compound  symmetry  system  method  remark  highest phonon wavenumber at q = 0 (without LO–TO splitting) [cm-1]  experiment
HfSeTe  P3m1  at 3 GPa  r²SCAN+D3(BJ)  without LO-TO splitting  226  -
Ga4AlAs3N2  C2, monoclinic  external pressure of 4 GPa  HSE06 hybrid DFT  without LO-TO splitting  625  -
Bi4SSe5  C2/m, monoclinic  -  PET-MAD-S 1.6 (machine-learned potential)  without LO-TO splitting  198  -
K2ScSbTe3S  Pm, monoclinic  -  r2SCAN meta-GGA  without LO-TO splitting  247  -
Sn3Si7  I-4m2, tetragonal  -1% equibiaxial strain in (001)  r2SCAN meta-GGA  without LO-TO splitting  474  -
Mn3Co4Sn  I4/mmm, tetragonal  -  PET-OMat-S (machine-learned potential)  without LO-TO splitting  282  -
Ag2Ga2SeSTe2  C2, monoclinic  +0.5% equibiaxial strain in (001)  MACE-MPA-0 (machine-learned potential)  without LO-TO splitting  278  -
1T-SnS2  -  [0001]–[11-20] shear strain: +2.25%  rVV10  without LO-TO splitting  313  unstrained SnS2 (P-3m1): highest zone-centre phonon = 339 cm⁻¹ (single crystal, room-temperature far-infrared reflectivity)
PbCd3S4  Cm  +1% biaxial strain in the (100) plane  MACE-MPA-0 (machine-learned potential)  without LO-TO splitting  276  -
CH2N4  P1, triclinic  external pressure of 6 GPa  DFT-LDA  without LO-TO splitting  3252  -
HfO2  P-3m1, trigonal  -  DFT-LDA  without LO-TO splitting  570  HfO2 (P21/c): highest zone-centre phonon = 773 cm⁻¹ (Raman scattering)
LuOH  R-3m  -  r²SCAN+D3(BJ)  without LO-TO splitting  1223  -